Computed values

Compound  Space group  Case  Functional  Remark  Result  measured
LaPrCl6  P-6  +2.4% biaxial strain in the (0001) plane  LDA  -  net magnetic moment 0.25 μB per atom  -
cubic dilithium sulfide  -  -  PBE  -  volume 15.5 Å³ per atom  volume 15.62 Å³/atom (diffraction)
AlLaFe$_{2}$O$_{6}$  R3, no. 146  -  PBEsol  -  volume 10.8 Å³ per atom  -
MnFeCoNi  Pmm2  -  r2SCAN+rVV10  -  net magnetic moment 2.08 μB per atom  MnFeCoNi (fcc, Fm-3m): saturation moment per atom 0.19 μB (as-cast, not at 0 K)
PbSiC$_{2}$  P$\bar{4}$m2, no. 115  -  PBEsol  -  mean electron effective mass 0.33 electron masses  -
ZrSiC$_{2}$  R3m, no. 160  -  WC  doubtful: it includes the strain energy of another functional's geometry  formation energy 0.01 eV per atom  -
W$_{3}$Mo$_{2}$  C2/m, no. 12  -1.6% (001) biaxial strain  PET-OMat-S (machine-learned potential)  -  energy relative to the unstrained cell 13.49 meV/atom; mean in-plane stress, positive in tension -8.607 GPa  -
β-H$_{2}$CdO$_{2}$  -  uniaxial strain ∥ [0001]: -1%  MACE-MPA-0+D3(BJ) (machine-learned potential)  -  volume 10.0 Å³ per atom  unstrained H2CdO2 (Cm): volume 9.85 Å³/atom (diffraction)
PtCoNi$_{2}$Ge$_{2}$Si$_{2}$  Pm, no. 6  (010) plane strained biaxially by -1.5%, remaining dimensions unchanged  r²SCAN  -  density of states within about 0.2 eV of the Fermi level 0.267 states/eV per atom  -
InCu$_{3}$O$_{2}$  R$\bar{3}$m, no. 166  +1.6% (0001) biaxial strain  PBEsol  -  strain normal to the (0001) plane -1.942 %  -
YGaAl$_{4}$N$_{6}$  Cm, no. 8  constrained to the ScGaAl$_{4}$N$_{6}$ lattice  revPBE  doubtful  hole mass (harmonic mean over directions) 2.574 m_e  -
Ba3Sn2RuO9  P-3m1  -  PBEsol  doubtful  density of states within about 0.4 eV of the Fermi level 0.252 states/eV per atom; spin polarisation near the Fermi level -81.48 %; largest spin moment on one atom 1.050 μB  -